PET-OMat-S (machine-learned potential) gives CoNi2Cu2 (space group R-3m) a lowest zone-center optical phonon frequency (negative if imaginary) of 77.73 cm⁻¹.
PBE gives Cd₇SSe₂Te₄ (space group #8) a heat of formation of -0.52 eV atom⁻¹.
PBE predicts that CaSnMoO6 (space group P312) has a CBM effective mass of 0.79 m₀.
Experimentally, Mo (Im-3m) has a volume of 15.59 Å³/atom (diffraction). PET-OMat-S (machine-learned potential) predicts that Mo (space group P63/mmc) has an average volume per atom of 16.1 Å3/atom.
MACE-MPA-0 (machine-learned potential) gives an ultrathin sheet of tantalum diselenide (uniaxial strain εxx = +0.75%, x ∥ shortest lattice vector) a lowest zone-center optical phonon frequency (negative if imaginary) of 127.7 cm⁻¹.
MACE-MPA-0 (machine-learned potential) predicts that W₂Nb₂GeSi₇ (space group #6) has a bulk modulus K of 229 GPa.
PET-MAD-S 1.6 (machine-learned potential) predicts that HfZrTiN₃ (space group #44) ((001) in-plane biaxial strain of +0.75%) has an energy relative to the unstrained structure of 1.694 meV atom⁻¹ and an average of the two in-plane principal stresses (tension taken as positive) of 3.217 GPa.
revPBE predicts that a sheet of NiSnO2Cl2 (+0.75% uniaxial strain along a shortest lattice vector) (remark: doubtful) has a work function φ of 4.95 eV.
Experiment gives SnO (P4/nmm) a smallest direct gap of 2.27 eV. vdW-DF-cx predicts that SnO (space group Cmce) (started as Cmc21) has a computed Eg^dir of 1.733 eV.
In the lab, DyCoSn (Pnma) shows a volume of 20.26 Å³/atom (diffraction). PBE predicts that DyCoSn (space group #62) has an average volume per atom of 20.4 Å3/atom.
rSCAN gives an ultrathin sheet of Hf₂Sn₂TeS₃Se₄ (remark: doubtful) an electron affinity (EA) of 5.92 eV.
SevenNet-0 (machine-learned potential) gives HfTi3N4 (space group C2/m) (+2.4% biaxial strain in the (100) plane) an energy relative to the unstrained structure of 12.63 meV atom⁻¹ and an average of the two in-plane principal stresses (tension taken as positive) of 8.473 GPa.
MACE-MPA-0+D3(BJ) (machine-learned potential) predicts that In₂Al₃P₂As₃ (space group #160) has an average volume per atom of 23.7 Å3/atom.
PBEsol predicts that pyrochlore bismuth stannate (+4.5% biaxial (001) strain at constant perpendicular cell length) has a mean nearest-neighbour distance of 2.192 angstrom, a shortest Sn–X distance (X in the first shell) of 2.118 angstrom and a longest Sn–neighbour distance in the first coordination sphere of 2.146 angstrom.
PET-MAD-S 1.6 (machine-learned potential) gives GeSi3 (space group R3m) a lowest zone-center optical phonon frequency (negative if imaginary) of 99.63 cm⁻¹.
In the lab, GaP0.5As0.5 (alloy, F-43m) shows a smallest direct gap of 2.04 eV (polycrystal, 1e+17 carriers per cm³, 300 K, electroreflectance). LDA gives Ga₂PAs (space group #6) ((010) in-plane biaxial strain of +1.2%) a computed Eg^dir of 0.843 eV.
PBEsol predicts that Pb₃Se₂Te (space group #164) ((0001) in-plane biaxial strain of +1.5%) has a unit cell dimension a of 4.456 angstrom, a unit-cell parameter c of 10.58 angstrom, a calculated density of 8.277 g cm⁻³, a mean nearest-neighbour distance of 3.097 angstrom, a shortest Se–X distance (X in the first shell) of 3.074 angstrom and a longest Se–neighbour distance in the first coordination sphere of 3.079 angstrom.
LDA gives an ultrathin sheet of HfZrN₂Br₂ (uniaxial strain of +3% in the sheet plane, transverse to the shortest primitive vector) an electron affinity (EA) of 4.70 eV.
PBE predicts that goethite (HFeO₂) ((001) in-plane biaxial strain of -0.75%) (remark: not the ground state) has a longest O–neighbour distance in the first coordination sphere of 1.997 angstrom and a perpendicular strain ε⊥ along the (001) normal of 0.175 %.
PET-MAD-S 1.6 (machine-learned potential) gives Ti₂NbMoC₄ (space group #10) an average volume per atom of 10.5 Å3/atom.
PBEsol predicts that VPtTe₄ (space group #10) ((001) in-plane biaxial strain of -1.2%) has a magnetization M of 0.27 μB per atom.
PET-MAD-S 1.6 (machine-learned potential) gives CaSrF₄ (space group #166) a lowest zone-center optical phonon frequency (negative if imaginary) of 109.2 cm⁻¹.
PBE+U gives Ti₃VO₈ (space group #8) ((001) in-plane biaxial strain of -1.5%) a magnetization M of 0.08 μB per atom.
PBEsol predicts that TaW (space group #65) has an average volume per atom of 16.5 Å3/atom.